* cementite (iron carbide) (space group Pnma, No. 62): GGA-PBEsol cell volume per atom 9.0 Å^3/atom; vs experiment: volume 9.66 Å³/atom (60 K, diffraction)
* antifluorite Mg2Ge (space group Fm-3m): HSEsol cell volume per atom 21.2 Å^3/atom
* Heusler Cu2MnIn: rev-vdW-DF2 cell volume per atom 14.6 Å^3/atom; vs experiment: volume 15.02 Å³/atom (diffraction)
* CaF2 (space group Fm-3m): r²SCAN+rVV10 cell volume per atom 13.2 Å^3/atom; vs experiment: volume 13.59 Å³/atom (298 K, diffraction)
* diaspore (aluminum oxyhydroxide): r²SCANh cell volume per atom 7.3 Å^3/atom; vs experiment: volume 7.38 Å³/atom (diffraction)
* Sr-122 (space group I4/mmm, No. 139): rVV10 cell volume per atom 19.2 Å^3/atom; vs experiment: volume 19.04 Å³/atom (diffraction)
* CdI2-type titanium dichloride: rev-vdW-DF2 cell volume per atom 19.2 Å^3/atom
* AlB2-type scandium diboride: PBE0 cell volume per atom 10.0 Å^3/atom; vs experiment: volume 10.08 Å³/atom (diffraction)
* CaGa2O4 (space group Pna21): r²SCAN+D3 cell volume per atom 12.8 Å^3/atom; vs experiment: volume 12.69 Å³/atom (diffraction)
* tungsten tetrachloride (space group C2/m, No. 12): GGA-PBEsol cell volume per atom 24.8 Å^3/atom
* L12 PdCu3: r²SCAN0 cell volume per atom 12.5 Å^3/atom; vs experiment: volume 12.56 Å³/atom (diffraction)
* OsSb2 (space group Pnnm): r²SCANh cell volume per atom 21.4 Å^3/atom; vs experiment: volume 21.26 Å³/atom (diffraction)
* rhodium silicide (space group P21/c, No. 14): r²SCAN-L cell volume per atom 13.5 Å^3/atom; vs experiment: volume 13.04 Å³/atom (diffraction)
* PbVO3Cl (space group Pnma): vdW-DF2 cell volume per atom 17.5 Å^3/atom
* zvyagintsevite (Pd3Pb): r²SCANh cell volume per atom 16.7 Å^3/atom; vs experiment: volume 16.16 Å³/atom (diffraction)
* L12-ordered CrPt3: r²SCAN cell volume per atom 15.0 Å^3/atom; vs experiment: volume 14.52 Å³/atom (diffraction)
* Ag4V2O7 (space group Pbca): HSE (remark: it relaxed far from the starting structure) cell volume per atom 15.9 Å^3/atom
* Ba5(BO3)3F (space group Pnma, No. 62): RPBE cell volume per atom 17.5 Å^3/atom; vs experiment: volume 16.12 Å³/atom (293 K, diffraction)
* strontium copper oxychloride (space group I4/mmm, No. 139): GGA-PBE cell volume per atom 18.4 Å^3/atom; vs experiment: volume 17.63 Å³/atom (diffraction)
* LiYbW2O8 (space group P2/c, No. 13): HSE cell volume per atom 12.1 Å^3/atom; vs experiment: volume 11.82 Å³/atom (diffraction)
* B2 ScIr: HSEsol cell volume per atom 16.1 Å^3/atom; vs experiment: volume 16.48 Å³/atom (diffraction)
* PdPb2 (space group I4/mcm, No. 140): r²SCAN cell volume per atom 23.6 Å^3/atom; vs experiment: volume 22.95 Å³/atom (diffraction)
* K3GdF6 (space group P21/c, No. 14): r²SCANh cell volume per atom 18.9 Å^3/atom
* monoclinic lithium metaborate: PBE+D3 cell volume per atom 9.2 Å^3/atom; vs experiment: volume 9.26 Å³/atom (diffraction)